{"formula": "TlGaSe2", "sg": "I4/mcm", "case": "(100) surface, 15.6 Å thick film", "xc": "HSE06@PBE", "theoretical direct gap Eg,dir [eV]": 0.958}
{"formula": "MoO3-II", "sg": "P21/m", "xc": "PBE0@PBE", "theoretical direct gap Eg,dir [eV]": 4.964, "measured": "MoO3 (orthorhombic alpha-MoO3, Pnma): smallest direct gap 3.2 eV (nanostructure, diffuse reflectance spectroscopy)"}
{"formula": "CdPbSSe", "sg": "R3m", "case": "(11-20) surface, 4.1 Å thick film", "xc": "HSE06@PBE", "theoretical direct gap Eg,dir [eV]": 2.942}
{"formula": "scotlandite (PbSO3)", "xc": "GGA-PBEsol", "theoretical direct gap Eg,dir [eV]": 3.273}
{"formula": "ZnSnAs2", "sg": "P3m1", "case": "(11-20) surface, 6.3 Å thick film", "xc": "HSEsol", "theoretical direct gap Eg,dir [eV]": 0.947, "measured": "bulk ZnSnAs2 (I-42d): band gap 0.75 eV"}
{"formula": "ZrMo2O8", "sg": "P-3m1", "case": "sheet, 2 layers", "xc": "DFT-LDA", "theoretical direct gap Eg,dir [eV]": 3.257}
{"formula": "NaInO2", "sg": "R-3m", "case": "(10-10) surface, 5.7 Å thick film", "xc": "HSE06@PBE", "theoretical direct gap Eg,dir [eV]": 2.090, "measured": "bulk NaInO2 (rhombohedral delafossite, R-3m): band gap 3.9 eV (powder, diffuse reflectance spectroscopy)"}
{"formula": "SrPbZrTiO6", "sg": "I-4", "case": "(100) surface, 8.6 Å thick film", "xc": "revPBE", "theoretical direct gap Eg,dir [eV]": 2.537}
{"formula": "Ge4S2SeTe", "sg": "Pm", "case": "2D sheet, 2L", "xc": "rev-vdW-DF2", "theoretical direct gap Eg,dir [eV]": 0.916}
{"formula": "ScInO3", "sg": "R-3", "case": "(0001) surface, 4.7 Å film", "xc": "DFT-LDA", "theoretical direct gap Eg,dir [eV]": 2.170}
{"formula": "ZrSnS4", "sg": "P2/m", "case": "2D sheet, 3L", "xc": "r2SCAN meta-GGA", "theoretical direct gap Eg,dir [eV]": 1.247}
{"formula": "InGaS3", "sg": "R32", "case": "(10-10) surface, 5.5 Å film", "xc": "GGA-PBEsol", "theoretical direct gap Eg,dir [eV]": 1.945, "measured": "bulk InGaS3 (P61): band gap 2.73 eV (imaging spectroscopic ellipsometry)"}